Calculated properties

crystal	space group	system	functional	remark	result	observed
Sc2Ni2Zn	Immm, No. 71	under 4 GPa	PBEsol+DMFT	-	long-time d-shell moment in the paramagnet (maximum over sites) 0.000 μ_B; largest equal-time local magnetic moment of any d shell 0.985 μ_B; mass enhancement m*/m 1.074	-
FeGe2	P4/mmm	no spin	PBEsol	-	lattice constant a 2.811 angstrom; c 5.353 angstrom; crystallographic density D_x 7.895 g/cm3; mean nearest-neighbour distance 2.458 angstrom	FeGe2 (tetragonal, I4/mcm): density 7.7 g/cm³
Ba4AsTe2I	I4/mmm, No. 139	-	M06-SX	-	theoretical bandgap energy 1.42 eV	-
Mn3Ni5	Cmmm	+2% uniaxial strain along [010], other dimensions held	r2SCAN	-	total magnetic moment per atom 1.81 Bohr magnetons per atom	-
CrCo3S6	R-3, No. 148	-	MACE-MPA-0 (machine-learned potential)	-	lowest zone-center optical phonon frequency (negative if imaginary) 136.5 cm-1	-
SbSe2	C2/m, No. 12	ε_biax = -2% in the (001) plane	HSE06+D3	-	theoretical minimum direct band gap 1.460 eV; E(ε) − E(0) 6.079 meV/atom; average in-plane normal stress (+ tensile, − compressive) -1.714 GPa	-
CuAlSe2	Cm, No. 8	in the unit cell of CuAlS2	optB88-vdW	-	theoretical bandgap energy 0.00 eV	unstrained CuAlSe2 (chalcopyrite, I-42d): band gap 2.67 eV
As5P3	P1, No. 1	P1 ordering, 58% unlike pairs	MS2	doubtful: it includes the strain energy of another functional's geometry	configurational energy relative to the ordered P1 structure containing 75% unlike pairs -10.53 meV/atom	-
Hf4Nb4Mo	I4/mmm	-	PBEsol	-	average volume per atom 18.9 Å^3/atom	-
Ba2ScBiN6	P4/mmm	+2.4% uniaxial strain along [110], other dimensions held	r2SCAN	-	electronic DOS in a window of about ±0.2 eV centered on the Fermi energy 1.086 states/eV per atom; E(ε) − E(0) 4.059 meV/atom; σ_uniaxial (tensile > 0) 3.309 GPa	-
1T-VSe2	-	under 0.5 GPa	PBEsol+DMFT	-	long-time d-shell moment in the paramagnet (maximum over sites) 0.643 μ_B; largest equal-time local magnetic moment of any d shell 1.944 μ_B; mass enhancement m*/m 1.627	-
Ti3Ru3C4	P3m1, No. 156	-	PBEsol	-	average volume per atom 12.0 Å^3/atom	-
CH3Br	Cmc2_1, No. 36	-	AFQMC	-	E_coh 3.408 eV per atom	-
Ag2AlGaO4	R-3m, No. 166	-	MACE-MPA-0+D3(BJ) (machine-learned potential)	-	Voigt–Reuss–Hill shear modulus 60.94 GPa; Young's modulus (Voigt–Reuss–Hill average) 161.7 GPa; elastic constant C11 252.5 GPa; elastic constant C12 88.03 GPa; elastic constant C13 72.12 GPa; elastic constant C33 468.9 GPa	-
SnSe	-	atomically thin sheet	LDA	-	conduction band minimum below the vacuum level 3.78 eV	-
C2N2S	Pbca	+3% biaxial strain in the (100) plane	RS-DDH	-	theoretical bandgap energy 6.77 eV	-
Ga4Al3InAs6Sb2	Cm, No. 8	-	HSE06	-	lattice constant a 14.32 angstrom; unit-cell edge length b 8.274 angstrom; c 8.272 angstrom; crystallographic density D_x 4.839 g/cm3; mean nearest-neighbour distance 2.506 angstrom; β angle of the conventional unit cell 125.2 degrees	-
RhPdAs	P-62m, No. 189	-	revTPSS	-	theoretical bandgap energy 0.00 eV	-
PbTiS3	Pm-3m	-	PBEsol	-	average volume per atom 20.8 Å^3/atom	-
Re3VS6Se2	P3m1, No. 156	-	HSEsol	-	total magnetic moment per atom 0.31 Bohr magnetons per atom	-
Ni7Sn	P-6m2	-2.4% biaxial strain in the (0001) plane	r2SCAN	-	total magnetic moment per atom 0.42 Bohr magnetons per atom	-
Ti5Co3	P4/mmm, No. 123	-	LDA	doubtful: it includes the strain energy of another functional's geometry	enthalpy of formation -0.32 eV per atom	-
MgCd2HgTe4	P3m1, No. 156	P3m1 ordering, 40% unlike pairs	r2SCAN	-	configurational energy relative to the ordered P3m1 structure containing 20% unlike pairs -1.126 meV/atom	-
NaBiS2	I4_1/amd, No. 141	ε = +1% along [110], all other strain components zero	HSE06@PBE	-	theoretical bandgap energy 1.20 eV	NaBiS2 (alloy, Fm-3m): band gap 1.4 eV (nanostructure, optical absorption)
Ti3Al	P6_3/mmc, No. 194	-	r2SCAN	-	average volume per atom 16.6 Å^3/atom	volume 16.72 Å³/atom (300 K, diffraction)
La3SnO2	I4/mmm, No. 139	-	PBEsol	-	enthalpy of formation -2.28 eV per atom	-
CoAl6Ge2	P-62c	-	r2SCAN	-	crystallographic density D_x 4.273 g/cm3; mean nearest-neighbour distance 2.505 angstrom; lattice constant a 6.617 angstrom; c 7.504 angstrom	-
CO2	Fm-3m	-	GAM	doubtful: it includes the strain energy of another functional's geometry	E − E(R-3c) 3967 meV/atom	-
LiLuS2	R-3m, No. 166	-4.5% biaxial strain in (0001), no Poisson relaxation	r2SCAN	-	hole effective mass (harmonic mean over directions) 0.523 m₀; E(ε) − E(0) 43.87 meV/atom; average in-plane normal stress (+ tensile, − compressive) -8.838 GPa	-
CuAgAsO3	Pc, No. 7	-	PBEsol	-	crystallographic density D_x 6.593 g/cm3; mean nearest-neighbour distance 1.888 angstrom; lattice constant a 5.854 angstrom; unit-cell edge length b 5.899 angstrom; c 9.749 angstrom; β angle of the conventional unit cell 118.3 degrees	-
FePd3Au	Cmcm	-	PBEsol	-	electronic DOS in a window of about ±0.2 eV centered on the Fermi energy 0.687 states/eV per atom; spin polarisation of the electronic states near the Fermi level -52.14 %; Voigt–Reuss–Hill shear modulus 64.25 GPa; Young's modulus (Voigt–Reuss–Hill average) 173.5 GPa; largest atomic spin magnetic moment 3.302 μ_B; ν (Hill average) 0.350	-
C6H8S4	P1	at 4 GPa	HISS	-	theoretical minimum direct band gap 3.474 eV	-